crystal	space group	case	functional	remark	mean atomic volume [Å^3/atom]	observed
trigonal Cd2AsI	P3m1, no. 156	-	PET-OMAD-S+D3(BJ) (machine-learned potential)	-	31	-
HfNiSi4	P2/c	at 12 GPa	DFT-r2SCAN	-	13	-
orthorhombic Cs2AuInCl6	Pmn2_1, no. 31	under 2 GPa	DFT-PBE	-	29	-
orthorhombic PbPdO2	Imma, no. 74	+1.5% [001] uniaxial strain	DFT-PBE	-	16	unstrained PbPdO2 (Imma): volume = 15.05 Å³/atom (diffraction)
tetragonal Cr2HF	P-4m2, no. 115	under 1.5 GPa	DFT-PBEsol	not the ground state	10	-
trigonal ordered Ga0.5Al0.5N	P3m1, no. 156	-	DFT (LDA)	-	11	-
langasite-type Sr3Ga3Si2TaO14	-	-	DFT-r2SCAN	-	13	volume = 13.15 Å³/atom (diffraction)
In2GaAlAs4	Cm	-	DFT-PBEsol	-	25	-
TiSi	Fm-3m	-	MACE-MPA-0 (machine-learned potential)	-	16	-
monoclinic Hg6SSe5	Cm, no. 8	-	DFT-PBE	-	30	-
Hf2ZrNbO8	P-4m2	-	DFT-PBEsol	-	11	-
2H-Ag	-	biaxially strained by -1.5% in the (0001) plane	GFN1-xTB (tight binding)	-	19	unstrained Ag (P63/mmc): volume = 17.81 Å³/atom (diffraction)
trigonal NbW3CrN5	P3m1, no. 156	-	DFT-PBE	-	10	-
monoclinic In2Ge2O7	-	+2% [010] uniaxial strain	DFT-PBEsol	-	13	unstrained In2Ge2O7 (C2/m): volume = 12.73 Å³/atom (300 K, diffraction)
Hf2MoTiO8	P-42m	-	CHGNet 0.3.0 (machine-learned potential)	-	11	-
rhombohedral ordered In0.6Ga0.4P	R3m, no. 160	+1.5% [11-20] uniaxial strain	DFT-PBEsol	-	23	-
L12 Ni3Ga	-	-	MS2	-	11	-
cubic InAlO3	Pm-3m, no. 221	under 8 GPa	SevenNet-0 (machine-learned potential)	-	10	-
cubic CsRbSnI6	F-43m, no. 216	-	PET-OMat-S (machine-learned potential)	-	48	-
Hf2MoN3	P-3m1	-	PET-MAD-S 1.6 (machine-learned potential)	-	11	-
CdZnTe2	R3m	-3% biaxial strain in the (0001) plane	SevenNet-0+D3(BJ) (machine-learned potential)	-	30	-
monoclinic BaSbCl	Cc, no. 9	+1.5% [010] uniaxial strain	SevenNet-0+D3(BJ) (machine-learned potential)	doubtful: it relaxed to a cell whose proportions differ from the given one's by over 8%	37	-
monoclinic LaScBr4Cl2	Pm, no. 6	-1.5% [001] uniaxial strain	DFT-PBEsol	-	29	-
trigonal CSi3	P3m1, no. 156	-	DFT (LDA)	-	14	-
hexagonal InVP2Br2	P-6m2, no. 187	biaxially strained by -0.5% in the (0001) plane	PBE+D3(BJ)	-	23	-
tetragonal GeO2	P4_12_12, no. 92	under 6 GPa	DFT-PBE	-	12	GeO2 (P42/mnm) at ambient pressure: volume = 9.22 Å³/atom (diffraction)
monoclinic Ni4Cd3Ge3	P2/m, no. 10	under 10 GPa	DFT-PBEsol	-	14	-
orthorhombic HfTi2O6	C222, no. 21	under 1 GPa	PET-MAD-S 1.6 (machine-learned potential)	-	21	-
monoclinic AgCuAl2	P2/m, no. 10	biaxially strained by -1.2% in the (001) plane	EAM (force field)	doubtful: it relaxed to a cell whose proportions differ from the given one's by over 8%	15	-
TiS	P63/mmc	-0.5% uniaxial strain along [0001]	DFT (LDA)	-	14	unstrained TiS (P63/mmc): volume = 15.18 Å³/atom (diffraction)
monoclinic CrMnV2O8	C2/m, no. 12	-	PBE+U	-	12	-
rhombohedral K2Br3	R-3c, no. 167	-	PET-OMat-S (machine-learned potential)	-	40	-